We ran r2SCAN meta-GGA on Pb2Cd2SnSe5 [P-1, #2] (at 2 GPa) and found that its computed smallest valence-to-conduction band gap at the same k-point is 1.118 eV.
We ran GGA-PBEsol on rhombohedral perovskite LaCuO3 (-3% uniaxial strain along [0001]) and found that its N(E) within ~0.2 eV of EF is 0.274 states/eV per atom, its E(ε) − E(0) is 6.748 meV per atom and its axial stress under uniaxial loading (tensile positive) is -6.181 GPa.
When NaNbS2 [P-6m2, #187] (-3% biaxial strain in the (0001) plane, other dimensions held) is calculated with GGA-PBEsol, the average electron effective mass is 0.46 m₀.
When CaMgMo2N6 [P1, #1] (-1% biaxial strain in the (010) plane) is calculated with r2SCAN meta-GGA, the volume per atom is 14 Å³/atom.
When Cs2PdSe2 [Immm, #71] is calculated with r²SCAN0, the computed smallest valence-to-conduction band gap at the same k-point is 3.227 eV.
When Mg5Cd [Amm2] is calculated with r²SCAN+SOC (remark: doubtful), the N(E) within ~0.2 eV of EF is 0.307 states/eV per atom.
We ran r2SCAN meta-GGA on Sr4Al2C [I41/amd, #141] (on the lattice of Sr4In2C) and found that its computed band gap is 0.0 eV.
We ran HSE06 hybrid DFT on Mg4Sc6HfZr [I4/mmm, #139] (+2% biaxial strain in the (001) plane, other dimensions held) and found that its computed band gap is 0.0 eV.
We ran rev-vdW-DF2 on Mo4SeTe7 [P3m1] (-2.4% biaxial strain in the (0001) plane) (remark: doubtful: two programs disagree under rev-vdW-DF2) and found that its average electron effective mass is 0.50 m₀.
When Pb4SnSe2Te3 [R-3m, #166] (+0.75% biaxial strain in the (0001) plane) is calculated with GW (G0W0@r²SCAN), the computed smallest valence-to-conduction band gap at the same k-point is 0.696 eV.
When TaNbWMo [P4mm, #99] is calculated with DFT-LDA, the N(E) within ~0.4 eV of EF is 0.735 states/eV per atom.
We ran HSE06 hybrid DFT on BaCaSeTe [R3m, #160] and found that its formation energy per atom is -2.1 eV/atom.
When RhPt5Al4 [P4/mmm] is calculated with MACE-MPA-0 (machine-learned potential), the second-order elastic constant C44 is 71.06 GPa, the ν_VRH is 0.365, the polycrystalline longitudinal sound velocity is 4.698 km s⁻¹, the transverse elastic wave velocity in the polycrystal is 2.168 km s⁻¹ and the elastic Debye temperature θD is 297.8 K.
When Mo3S4Se2 [Cm, #8] (+3% biaxial strain in the (001) plane, other dimensions held) is calculated with r²SCAN+D3(BJ), the average electron effective mass is 0.63 m₀.
We ran MS-PBEl on Sn2TiSe5S [Cm, #8] (remark: doubtful: it includes the strain energy of another functional's geometry) and found that its formation energy per atom is -0.6 eV/atom.
When MnCo4Ga3 [Pmmm, #47] (+0.8% biaxial strain in the (100) plane) is calculated with r2SCAN meta-GGA (remark: doubtful), the N(E) within ~0.2 eV of EF is 0.379 states/eV per atom, the spin polarization P close to the Fermi level is 45.38 % and the highest spin magnetic moment among all atomic sites is 3.326 μB.
In the lab, unstrained HgCr2O4 (Fd-3m) shows a volume of 11.53 Å³/atom (293 K, diffraction). When HgCr2O4 [I41/amd, #141] (-3% biaxial strain in the (100) plane) is calculated with r2SCAN meta-GGA, the volume per atom is 11 Å³/atom.
When MoPt2Se6 [C2/m, #12] is calculated with PBEsol+SOC, the net magnetization is 0.2 μB per atom.
When Hf4Ru3Co [Pmmm, #47] (-0.5% biaxial strain in the (001) plane) is calculated with GGA-PBEsol, the N(E) within ~0.2 eV of EF is 0.530 states/eV per atom, the spin polarization P close to the Fermi level is 23.64 %, the highest spin magnetic moment among all atomic sites is 0.594 μB, the E(ε) − E(0) is 0.888 meV per atom and the average in-plane stress (tensile positive) is -1.711 GPa.
We ran r2SCAN meta-GGA on Ta4NbMo5 [P4/mmm, #123] and found that its formation energy per atom is -0.2 eV/atom.
We ran SCAN on Si4CSn3 [Pmm2, #25] (+2% biaxial strain in the (001) plane, other dimensions held) and found that its N(E) within ~0.2 eV of EF is 0.108 states/eV per atom.
Experimentally, SO2 (phase not stated) has a density of 1.9 g/cm³. We ran r²SCAN+D3(BJ) on SO2 [P42/mnm, #136] and found that its density is 3.486 g/cm^3, its average nearest-neighbor distance ⟨dNN⟩ is 1.934 angstrom, its length of lattice vector a is 4.615 angstrom, its unit-cell parameter c is 2.865 angstrom and its min. NN distance for S is 1.934 angstrom.
When Ag2UF6 [P-62m, #189] is calculated with GAM (remark: without LO-TO splitting), the top zone-centre optical mode is 424 cm^-1.
When PbGe3O8 [C2/m, #12] (+1.6% uniaxial strain along [010], other dimensions held) is calculated with r2SCAN meta-GGA, the average nearest-neighbor distance ⟨dNN⟩ is 1.925 angstrom, the minimum distance from Pb to its nearest neighbors is 2.134 angstrom and the longest Pb bond length in the first coordination shell is 2.146 angstrom.